CaZnF4 (I41/a): calculated and measured properties

Melting point: lab: 796 °C, or 1069 K | calculated: PET-MAD, by thermodynamic integration, by a universal potential 997 K; PET-MAD corrected by r²SCAN, by thermodynamic integration 1015 K
Highest zone-center phonon (calculated without LO-TO splitting): lab: 474 cm⁻¹ (scheelite, single crystal, 300 K, Raman scattering) | calculated: PBEsol 470.8 cm⁻¹; r2SCAN 480.9 cm⁻¹; r²SCAN+rVV10 484 cm⁻¹